DFT results

At the PBE0 level, RbCl (R$\bar{3}$m) (+1% biaxial strain in the (111) plane) shows a theoretical widest band gap in the vicinity of the Fermi level of 6.832 eV and a theoretical HOMO-LUMO energy gap ΔE$_{HL}$ of 6.832 eV. In the lab, unstrained RbCl (NaCl type, Fm-3m) shows a band gap of 8.2 eV. According to DFT (PBEsol), the hexagonal close-packed Y(10$\bar{1}$1) surface (5.4 Å thick film) has a mean nearest-neighbor separation of 3.342 Å, a slab thickness between the outermost nuclei of 2.936 Å and a minimum nearest-neighbour distance of 3.292 Å. According to DFT (PBEsol), the (110) surface of InTiF4 (P-43m) (7.3 Å film) (remark: doubtful: the cells may differ in a second way, such as a distortion that only some of them made, so their differences needn't come from the stated change) has an ionisation energy of 3.00 eV. According to DFT (PBE), the (010) surface of Ca2ZnSn (Amm2) (4.4 Å film) (remark: doubtful) has a density of states within about 0.2 eV of the Fermi energy of 0.231 states/eV per atom. According to WC, BaCaSi$_4$ (C222$_1$) has a theoretical band-gap energy of 0.00 eV. According to DFT (PBE), the (11-20) surface of delafossite CuInO2 (R-3m) (8.4 Å film) has a surface energy σ of 0.83 J/m2. According to revPBE, the Li$_3$Ga$_2$(0001) surface (R$\bar{3}$m) (9.2 Å thick film) has a density of states within about 0.2 eV of the Fermi energy of 0.518 states/eV per atom. According to DFT (PBE), SnGeSi$_2$O$_8$ (C2) has a m$_e$* of 0.63 m_e. At the PBE+D3(BJ) level, the AlN(1 1 0) surface (F$\bar{4}$3m) (18.5 Å thick film) shows a theoretical direct gap E$_g$,dir of 2.890 eV. As measured, AlN (F-43m) has a smallest direct gap of 5.93 eV (film, spectroscopic ellipsometry). At the DFT (PBEsol) level, a neutral Cd-site vacancy (site 1 of 2) in SrCaCd$_4$P$_4$ (C2/m) (30-atom simulation cell) shows a theoretical widest band gap in the vicinity of the Fermi level of 0.860 eV and a theoretical HOMO-LUMO energy gap ΔE$_{HL}$ of 0.000 eV. According to vdW-DF-cx, FeSi-type CoGe has a ΔE$_f$ of -0.21 eV atom⁻¹. At the DFT (PBE) level, InGaAlAs$_3$ (Imm2) shows a Voigt–Reuss–Hill shear modulus of 34.05 GPa and an E$_{VRH}$ of 85.75 GPa. According to rev-vdW-DF2, BN (P$\bar{6}$m2) has a ΔE$_f$ of -1.35 eV atom⁻¹. Experiment gives BN (hexagonal, P63/mmc) a formation enthalpy of -60.2 kcal/mol (298 K, fluorine combustion calorimetry). At the revPBE+D3(BJ)-ATM level, SnGe$_4$Si (P3m1) shows a theoretical HOMO-LUMO energy gap ΔE$_{HL}$ of 0.000 eV. At the DFT (PBE) level, the 2H-Ag(11$\bar{2}$0) surface (4.4 Å thick film) (remark: doubtful) shows a density of states within about 0.2 eV of the Fermi energy of 0.314 states/eV per atom. According to PET-OMat-S (machine-learned potential), an atomically thin sheet of stage-2 LiC$_{12}$ (1 layer thick) (remark: doubtful: it includes the strain energy of another functional's geometry) has a ΔE$_f$ of -0.14 eV atom⁻¹. According to WC, an atomically thin sheet of Si$_3$H (outermost H replaced by F) has an ionisation energy of 6.59 eV. According to SevenNet-l3i5 (machine-learned potential), the (010) surface of TiTaAl4 (Amm2) (7.7 Å film) has a surface energy σ of 1.68 J/m2. At the MACE-MPA-0 (machine-learned potential) level, In3As2Sb (P3m1) shows an average volume per atom of 31.9 Å3/atom. At the PET-OMat-S (machine-learned potential) level, S-site N (N_{S}) (next to 3 W) in WVS2Se2 (P3m1) (1/8 substitution) (remark: doubtful: it includes the strain energy of another functional's geometry) shows a ΔE$_{sub}$ of 1.74 eV. According to DFT (PBEsol), CoAl (R-3m) has a net magnetic moment μ of 0.32 μB per atom. At the WC level, the TiNbRu$_2$(1 1 0) surface (Fm$\bar{3}$m) (8.7 Å thick film) shows a workfunction of 4.50 eV. According to DFT (PBEsol), the VO$_2$(0 1 0) surface (Pnma) (3.8 Å thick film) has a mean nearest-neighbor separation of 1.772 Å, a slab thickness between the outermost nuclei of 2.334 Å and a minimum nearest-neighbour distance of 1.763 Å. According to DFT-LDA, PtNiSi (F$\bar{4}$3m) (remark: doubtful: it includes the strain energy of another functional's geometry) has a ΔE$_f$ of -0.57 eV atom⁻¹. At the PBE0@PBE level, the SnS(0 1 0) surface (Pnma) (8.0 Å thick film) shows an ionisation energy of 5.85 eV. Experiment gives SnS (Pnma) an ionisation energy of 4.71 eV (single crystal, 300 K, XPS). At the r2SCAN meta-GGA level, a Hf-on-Bi substitution in tetragonal scheelite BiVO$_4$ (I4$_1$/a) (1 in every 4 substituted) shows a net spin magnetic moment per cell of 1 μB and a largest on-site spin moment of 0.678 μB. According to DFT (PBE), P substituting for C (next to 1 Si and 3 Ti) in TiSiC2 (P63mc) (1 in 16) (remark: doubtful) has a net spin magnetic moment per cell of 0.250 μB and a largest on-site spin moment of 0.025 μB. At the MACE-MPA-0 (machine-learned potential) level, NaLiTaNbO$_6$ (R3) shows a C$_{44}$ of 47.61 GPa, a highest Γ-point phonon frequency of the simulation cell of 896.1 cm-1, an energy of mixing ΔE$_{mix}$ (reference states: NaLiTa$_2$O$_6$ and NaLiNb$_2$O$_6$, both in space group R3) of -0.747 meV per atom, an isotropic Poisson ratio (VRH) of 0.259, a longitudinal wave velocity of the polycrystalline aggregate of 5.561 km/s and a S-wave velocity of the polycrystalline material of 3.173 km/s. According to DFT (PBE), a thin (11$\bar{2}$0)-oriented layer of Bi (thickness of about 12 Å, with substitution of the outermost Bi by Sb) has a mean nearest-neighbor separation of 2.917 Å, a height difference Δz between the highest and lowest atoms of 8.589 Å and a minimum distance d$_{min}$ from a substitution site to any atom in the rest of the slab of 3.083 Å. At the DFT-LDA level, PtAu (P$\bar{6}$m2) shows a ΔE$_f$ of 0.07 eV atom⁻¹. At the revPBE+D3(BJ) level, the Ca$_2$Cl$_3$Br(11$\bar{2}$0) surface (P$\bar{6}$m2) (4.7 Å thick film) shows an EA of 1.87 eV. At the HSE06 hybrid DFT level, 3R-ZnIn$_2$S$_4$ shows a theoretical band-gap energy of 1.19 eV. Experimentally, it has a band gap of 2.86 eV (single crystal, optical absorption at room temperature).